r2SCAN meta-GGA gives trigonal Ti6PdSn (P3) a lattice constant a of 7.269 Å, a lattice constant c of 8.866 Å, a density of 6.290 g/cm³ and a mean distance to the nearest neighbour of 2.619 Å.
HSE06 hybrid DFT gives tetragonal AgAlSiSe4 (I-4) a lattice constant a of 5.842 Å, a lattice constant c of 10.23 Å, a density of 4.554 g/cm³ and a mean distance to the nearest neighbour of 2.360 Å.
HSE06 hybrid DFT gives trigonal ordered Mg0.5Cd0.25Zn0.25S (P3m1) ((0001) in-plane biaxial strain of +1.2%) a lattice constant a of 4.049 Å, a lattice constant c of 25.89 Å, a density of 3.204 g/cm³, a mean distance to the nearest neighbour of 2.434 Å, a shortest distance from Zn to its first shell of neighbours of 2.353 Å and a longest distance from Zn to its first shell of neighbours of 2.439 Å.
DFT (PBEsol) predicts that monoclinic Fe3Co2Ni (C2/m) (at 9 gigapascals) has a lattice constant a of 12.12 Å, a lattice constant b of 2.428 Å, a lattice constant c of 4.215 Å, a density of 9.278 g/cm³, a mean distance to the nearest neighbour of 2.413 Å and a mean distance from the Co site to its 12 nearest neighbours of 2.438 Å.
HSE06 hybrid DFT predicts that B-Ta2O5 has a lattice constant a of 12.82 Å, a lattice constant b of 4.874 Å, a lattice constant c of 5.539 Å, a density of 8.722 g/cm³, a mean distance to the nearest neighbour of 1.890 Å and a β of the conventional cell of 103.5 °. In the lab, it shows a = 12.785, b = 4.854, c = 5.528 Å (X-ray powder diffraction, on the paper's own axes). In the lab, Ta2O5 (α, orthorhombic (low)) shows a density of 8.3 g/cm³.
r2SCAN meta-GGA gives orthorhombic Ca7In3O2 (Cmmm) (at 1 gigapascals) a lattice constant a of 4.786 Å, a lattice constant b of 23.76 Å, a lattice constant c of 4.907 Å, a density of 3.909 g/cm³, a mean distance to the nearest neighbour of 2.596 Å and a shortest distance from O to its first shell of neighbours of 2.330 Å.
HSE06 hybrid DFT predicts that tetragonal HfO2 has a lattice constant a of 3.556 Å, a lattice constant c of 5.152 Å and a density of 10.73 g/cm³. When HfO2 (tetragonal, P42/nmc) is measured, the density is 10.1 g/cm³.
DFT (PBEsol) predicts that tetragonal Nb2VPt (P42/mmc) (ferromagnetic configuration) has a lattice constant a of 5.043 Å, a lattice constant c of 4.990 Å, a density of 11.30 g/cm³ and a mean distance to the nearest neighbour of 2.572 Å.
r2SCAN meta-GGA predicts that rhombohedral Nb7Ni (R-3m) (uniaxially strained by -0.5% along [11-20]) has a lattice constant a of 9.244 Å, a lattice constant c of 11.12 Å, a density of 8.611 g/cm³, a mean distance to the nearest neighbour of 2.752 Å, a shortest distance from Nb to its first shell of neighbours of 2.689 Å and a longest distance from Nb to its first shell of neighbours of 3.276 Å.
HSE06 hybrid DFT gives NaAgI6 (P-1) a lattice constant a of 4.741 Å, a lattice constant b of 7.678 Å, a lattice constant c of 10.42 Å, a density of 3.974 g/cm³, a mean distance to the nearest neighbour of 2.762 Å and a shortest distance from I to its first shell of neighbours of 2.689 Å.
HSE06 hybrid DFT gives orthorhombic Cu2ZnSiSe4 ((010) in-plane biaxial strain of +1%) a lattice constant a of 7.847 Å, a lattice constant b of 6.775 Å, a lattice constant c of 6.545 Å, a density of 5.120 g/cm³, a mean distance to the nearest neighbour of 2.349 Å and a shortest distance from Zn to its first shell of neighbours of 2.452 Å. Measurements on Cu2ZnSiSe4 (Pmn21) find a = 7.83, b = 6.737, c = 6.449 Å (295 K, X-ray powder diffraction, on the paper's own axes). Measurements on unstrained Cu2ZnSiSe4 (wurtz-stannite, Pmn21) find a density of 5.242 g/cm³ (300 K, X-ray).
r2SCAN meta-GGA predicts that tetragonal SrRh4P3 (P4/mmm) has a lattice constant a of 3.921 Å, a lattice constant c of 8.674 Å, a density of 7.375 g/cm³ and a mean distance to the nearest neighbour of 2.445 Å.
r2SCAN meta-GGA gives rhombohedral BaCaSbBr (R-3m) a lattice constant a of 5.251 Å, a lattice constant c of 39.00 Å, a density of 4.056 g/cm³ and a mean distance to the nearest neighbour of 3.210 Å.
DFT (PBEsol) predicts that Lu2BiO2 (I4/mmm) (at 2.5 GPa) has a lattice constant a of 3.742 Å, a lattice constant c of 12.92 Å, a density of 10.84 g/cm³, a mean distance to the nearest neighbour of 2.412 Å and a mean distance from the Lu site to its 4 nearest neighbours of 2.163 Å. In experiments on Lu2BiO2 (ThCr2Si2 type, I4/mmm) at ambient pressure, a = 3.808, c = 13.056 Å (polycrystal, near-ideal composition, 99.3 mol% pure, powder XRD Rietveld).
rev-vdW-DF2 predicts that tetragonal LiO2Cl (P42/ncm) has a lattice constant a of 4.722 Å, a lattice constant c of 10.06 Å, a density of 2.203 g/cm³ and a mean distance to the nearest neighbour of 1.690 Å. Experiment gives it a = 4.722, c = 10.298 Å (293 K, diffraction).
DFT (PBEsol) gives monoclinic Mn3Co2Pt3Ni4 (P2/m) a lattice constant a of 4.375 Å, a lattice constant b of 2.663 Å, a lattice constant c of 12.53 Å, a density of 12.55 g/cm³, a mean distance to the nearest neighbour of 2.551 Å and a β of the conventional cell of 91.97 °.
r²SCAN+D3(BJ) predicts that orthorhombic TaNb2MoS8 (Pmm2) (at 1.5 gigapascals) has a lattice constant a of 3.277 Å, a lattice constant b of 11.96 Å, a lattice constant c of 5.684 Å, a density of 5.363 g/cm³, a mean distance to the nearest neighbour of 2.437 Å and a shortest distance from S to its first shell of neighbours of 2.420 Å.
r2SCAN meta-GGA predicts that LuCo3CuC (P6/mmm) (+1.6% uniaxial strain along [0001]) has a lattice constant a of 4.925 Å, a lattice constant c of 6.722 Å, a density of 10.05 g/cm³, a mean distance to the nearest neighbour of 2.174 Å, a shortest distance from Lu to its first shell of neighbours of 2.789 Å and a longest distance from Lu to its first shell of neighbours of 3.361 Å.
r2SCAN meta-GGA predicts that rhombohedral Pt (R-3m) ((0001) in-plane biaxial strain of +1%) has a lattice constant a of 2.775 Å, a lattice constant c of 20.89 Å, a density of 20.92 g/cm³, a mean distance to the nearest neighbour of 2.775 Å, a shortest distance from Pt to its first shell of neighbours of 2.775 Å and a longest distance from Pt to its first shell of neighbours of 2.838 Å. When unstrained Pt (Fm-3m) is measured, the density is 21.46 g/cm³ (pure).
r2SCAN meta-GGA gives NbP2 (C2/m) a lattice constant a of 8.871 Å, a lattice constant b of 3.294 Å, a lattice constant c of 7.558 Å, a density of 5.326 g/cm³, a mean distance to the nearest neighbour of 2.462 Å and a β of the conventional cell of 119.0 °. Experiment gives NbP2 (C2/m) a density of 5.392 g/cm³ (X-ray).
r2SCAN meta-GGA gives Mo2GaC MAX phase a lattice constant a of 3.062 Å, a lattice constant c of 13.07 Å, a density of 8.558 g/cm³ and a mean distance to the nearest neighbour of 2.275 Å. Experimentally, Mo2GaC (P63/mmc) has a = 3.01, c = 13.18 Å (powder) and a density of 8.79 g/cm³ (theoretical density from lattice parameters).
DFT (PBEsol) predicts that rhombohedral Na2ScInCl6 (R3) (uniaxially strained by +1.5% along [1-100]) has a lattice constant a of 7.153 Å, a lattice constant c of 36.27 Å, a density of 2.624 g/cm³, a mean distance to the nearest neighbour of 2.597 Å, a shortest distance from Na to its first shell of neighbours of 2.707 Å and a longest distance from Na to its first shell of neighbours of 2.982 Å.
HSE06 hybrid DFT predicts that tetragonal ordered In0.5Ga0.375Al0.125As (P-4m2) (uniaxially strained by -3% along [110]) has a lattice constant a of 4.117 Å, a lattice constant c of 23.89 Å, a density of 5.315 g/cm³, a mean distance to the nearest neighbour of 2.510 Å, a shortest distance from In to its first shell of neighbours of 2.612 Å and a longest distance from In to its first shell of neighbours of 2.614 Å.
r2SCAN meta-GGA gives tetragonal La2Pd2Tl (P4/mbm) (at 3 gigapascals) a lattice constant a of 7.907 Å, a lattice constant c of 3.865 Å, a density of 9.554 g/cm³, a mean distance to the nearest neighbour of 2.919 Å, a shortest distance from Pd to its first shell of neighbours of 2.810 Å and a longest distance from Pd to its first shell of neighbours of 3.122 Å.
DFT (PBEsol) predicts that LaSmRh4Si4 (Cmmm) has a lattice constant a of 5.759 Å, a lattice constant b of 10.16 Å, a lattice constant c of 5.758 Å, a density of 8.018 g/cm³, a mean distance to the nearest neighbour of 2.542 Å and a shortest distance from Rh to its first shell of neighbours of 2.389 Å.
r²SCAN+D3(BJ) predicts that monoclinic C4H3Cl2NS (P21/c) (at 3 gigapascals) has a lattice constant a of 3.844 Å, a lattice constant b of 16.05 Å, a lattice constant c of 8.689 Å, a density of 2.083 g/cm³, a mean distance to the nearest neighbour of 1.327 Å and a shortest distance from N to its first shell of neighbours of 1.296 Å. When C4H3Cl2NS (P21/c) is measured, a = 4.243, b = 17.151, c = 9.164 Å (single crystal, 293 K, single-crystal X-ray diffraction, on the paper's own axes).
r2SCAN meta-GGA gives trigonal Pb2SnSSe2 (P-3m1) a lattice constant a of 4.284 Å, a lattice constant c of 10.50 Å, a density of 7.197 g/cm³ and a mean distance to the nearest neighbour of 3.005 Å.
r2SCAN meta-GGA gives CdZnTe2 (Amm2) a lattice constant a of 5.638 Å, a lattice constant b of 5.731 Å, a lattice constant c of 6.918 Å, a density of 6.434 g/cm³ and a mean distance to the nearest neighbour of 2.741 Å.
DFT (PBEsol) predicts that AuPt5 (C2/m) (at 16 GPa) has a lattice constant a of 9.104 Å, a lattice constant b of 2.729 Å, a lattice constant c of 7.768 Å, a density of 22.29 g/cm³ and a mean distance to the nearest neighbour of 2.722 Å.
DFT (PBEsol) gives Co8Pt (I4/mmm) a lattice constant a of 7.484 Å, a lattice constant c of 3.526 Å, a density of 11.21 g/cm³, a mean distance to the nearest neighbour of 2.414 Å, a shortest distance from Pt to its first shell of neighbours of 2.541 Å and a longest distance from Pt to its first shell of neighbours of 2.545 Å.
r²SCAN+rVV10 gives monoclinic TiZrVTe6 (Cm) ((001) in-plane biaxial strain of +1.6%) a lattice constant a of 15.10 Å, a lattice constant b of 3.874 Å, a lattice constant c of 9.406 Å, a density of 6.118 g/cm³, a mean distance to the nearest neighbour of 2.781 Å and a shortest distance from Zr to its first shell of neighbours of 2.842 Å.
DFT (PBEsol) predicts that tetragonal Pd9NiAg2 (P4/mmm) ((001) in-plane biaxial strain of -3%) has a lattice constant a of 3.768 Å, a lattice constant c of 12.05 Å, a density of 11.96 g/cm³, a mean distance to the nearest neighbour of 2.664 Å, a shortest distance from Ni to its first shell of neighbours of 2.664 Å and a longest distance from Ni to its first shell of neighbours of 2.678 Å.